Computed values

Zn2SnGeAs4 (I-4)
functional: HSE
calculated band gap: 0.9 eV

Al3Ga2RuSc3(10-10) slab (No. 189), film thickness 5.7 Å
functional: HSE
calculated band gap: 0.0 eV

LiCl(110) slab (No. 216), film thickness 15.4 Å
functional: HSE
calculated band gap: 7.2 eV
measured: bulk LiCl (Fm-3m): optical gap = 8.6 eV (lowest absorption peak)

GaInS2(010) slab (No. 11), film thickness 5.5 Å
functional: vdW-DF3-opt1
calculated band gap: 1.7 eV

LiLa2NbO6 (P21/c)
functional: r²SCAN
calculated band gap: 3.9 eV

K2TlVSe4 (I-42m), (100) surface, 7.8 Å film
functional: HSE12
calculated band gap: 2.7 eV

Ga2Pd5Ba(010) slab (No. 71), film thickness 10.6 Å
functional: HSE
calculated band gap: 0.0 eV

LaNi2Al5 (Immm), (010) surface, 7.0 Å film
functional: HSE12s+SOC
calculated band gap: 0.0 eV

Au4Y2Mg3 (No. 164)
functional: HSE
calculated band gap: 0.0 eV

Cd4SiGe3P4As4 (P1)
functional: PBE0
calculated band gap: 2.0 eV

V5Si3 (I4/mcm), (101) surface, 6.3 Å film
functional: r²SCAN
calculated band gap: 0.0 eV
measured: bulk V5Si3 (I4/mcm): band gap = 0 eV (metallic, no gap)

In5P3As2(100) slab (No. 5), film thickness 14.1 Å
functional: HSE
calculated band gap: 1.5 eV
measured: In5P3As2 (alloy, F-43m): band gap = 0.93 eV (film, 4 K, photoluminescence)

ScZr4Ru5 (P4/mmm), (110) surface, 6.8 Å film
functional: HSE
calculated band gap: 0.0 eV

In4PAs2Sb (No. 121)
functional: HISS
calculated band gap: 0.8 eV

Pt2MnSe6 (No. 12), two-dimensional structure, 2 ML
functional: HSEsol
calculated band gap: 0.5 eV

Ca2ZnCdAsP (Pm)
functional: HSE
calculated band gap: 1.2 eV

Rb4CsBr5(100) slab (No. 71), film thickness 9.8 Å
functional: HSE
calculated band gap: 4.8 eV

ZrNb2N (P4/nmm), (100) surface, 9.8 Å film
functional: r²SCAN
calculated band gap: 0.0 eV

Al3GaInSb5(010) slab (No. 44), film thickness 8.8 Å
functional: r²SCAN
calculated band gap: 0.9 eV

Ga2Ni3Ba(100) slab (No. 2), film thickness 8.2 Å
functional: HSEsol
calculated band gap: 0.0 eV

Zr2SnSTe4Se (No. 8)
functional: WC
calculated band gap: 0.0 eV

ZnCu2AuY4(10-10) slab (No. 166), film thickness 7.1 Å
functional: BLYP
calculated band gap: 0.0 eV

SnSiO4 (No. 47)
functional: PBE0
calculated band gap: 4.4 eV

Pt8AgPd3Ge4 (Cm)
functional: r²SCAN
calculated band gap: 0.0 eV

SnAu2BaSb(100) slab (No. 119), film thickness 7.1 Å
functional: HSE
calculated band gap: 0.0 eV

Sn2CdI6 (No. 12), two-dimensional structure, 1-layer slab
functional: HSE06+D3
calculated band gap: 2.7 eV

Rb3O4F(100) slab (No. 139), film thickness 6.1 Å
functional: HSEsol
calculated band gap: 0.0 eV

ZrNi8 (I4/mmm)
functional: N12
calculated band gap: 0.0 eV

NiFe3(0001) slab (No. 166), film thickness 4.0 Å
functional: HISS
calculated band gap: 0.0 eV

ZrYN2(110) slab (No. 123), film thickness 9.4 Å
functional: TM
calculated band gap: 0.0 eV

GaZnTi(11-20) slab (No. 194), film thickness 6.3 Å
functional: r²SCAN
calculated band gap: 0.0 eV

Ru2FeB3 (No. 155)
functional: r²SCAN
calculated band gap: 0.0 eV